DFT results

Crystal & Space group & Case & experiment & Functional & Remark & Calculated band gap [eV] \\
\hline
Hg5SeTe4 & I-4 & - & - & LDA & - & 0.00 \\
GaSbTe3 & P21/m & two-dimensional structure, 2 monolayers & - & r2SCAN & doubtful: the cell may not be fully relaxed & 0.33 \\
hexagonal Br3La(0001) slab & P63/m & t_film = 6.7 Å & bulk Br3La (P63/m): band gap = 5.9 eV & HSE06 & - & 4.36 \\
Nb3Si2(101) slab & P4/mbm & t_film = 9.3 Å & - & HSE06 & - & 0.00 \\
Al7Ca3Mg2 & - & (100)-oriented slab, approximately 14 Å thick, indexed in the ordered unit cell, with Sn on the outermost Al sites & - & HSE06 & - & 0.00 \\
AuCuZn2 & Pmmn & (100) surface, 11.0 Å film & - & HSE06 & - & 0.00 \\
Al4NbRu5(110) slab & P4/mmm & t_film = 4.3 Å & - & PBEsol & - & 0.00 \\
Sr4Mg3Ag & P4/mmm & - & - & HISS & - & 0.00 \\
AgSrTe3V(010) slab & P21/m & t_film = 6.3 Å & - & PBEsol+DMFT & - & 0.00 \\
PdV & P4/nmm & - & - & BEEF-vdW & - & 0.00 \\
GeTiV(001) slab & P4/nmm & t_film = 7.0 Å & - & r2SCAN & - & 0.00 \\
C2OSc8(110) slab & C2/m & t_film = 11.2 Å & - & HSEsol & - & 0.00 \\